DFT (PBEsol) predicts that L12 TaIr3 (No. 221) has a lattice constant a of 3.8834 Å. In the lab, it shows a = 3.886 Å (diffraction).
r2SCAN meta-GGA gives Ta3AlC2 MAX phase a lattice constant a of 3.088 Å and a c of 19.188 Å. As measured, it has a = 3.1, c = 19.2 Å (293 K, diffraction).
r2SCAN+rVV10 predicts that BaTiO3 perovskite with 2 Ga on Ti sites and 1 oxygen vacancy per 8 f.u. (lowest-energy config. found, stress = 0, SG P4mm, pseudocubic a ≤ b ≤ c) (remark: not checked against measurements) has a lattice constant a of 3.949 Å, a b-axis lattice constant of 3.949 Å, a c of 4.098 Å, a cell volume per formula unit of 63.91 Å³ and an avg. ∠M–X–M (X = anion linking MX₆ octahedra) of 173.3 deg.
DFT (PBEsol) gives charge-compensated La/Si co-doped polar orthorhombic HfO2 (Pca2_1) with La on 6.25% and Si on 3.12% of cation sites and vacancies on 1.56% of O sites (fully relaxed Hf29La2SiO63 supercell, one special quasi-random structure) (remark: not checked against measurements; a more distorted form of the stress-free polar phase is lower) an a of 5.263 Å, a b lattice parameter of 5.060 Å and a lattice parameter c of 5.085 Å.
r2SCAN+rVV10 predicts that vacancy-compensated Al-doped Pca2₁ ZrO2, Al on 6.25% of cation sites and vacancies on 1.56% of O sites ((001) layer biaxially strained by -2%, one Zr30Al2O63 quasirandom cell, no configurational averaging) (remark: not checked against measurements) has an a of 5.151 Å, a b lattice parameter of 4.943 Å and a lattice parameter c of 5.131 Å.
DFT (PBEsol) predicts that wurtzite AlN with Sc on 25% of the cation sites ((0001) film at +1% biaxial strain, one quasi-random Al36Sc12N48 cell) (remark: not checked against measurements) has an a of 3.259 Å and a lattice parameter c of 4.930 Å.
DFT-LDA gives Sc-doped wurtzite GaN with Sc on 16.7% of cation sites ((0001) layer biaxially strained by -1%, one Ga40Sc8N48 quasirandom cell, no configurational averaging) (remark: not checked against measurements) an a of 3.176 Å and a lattice parameter c of 5.195 Å.
r2SCAN meta-GGA gives (Be, O)-codoped zb-GaN (Be on 2.08% of cation sites, O on 2.08% of anion sites) (fully relaxed Ga47BeN47O supercell, one special quasi-random structure) (remark: not checked against measurements) an a of 4.490 Å.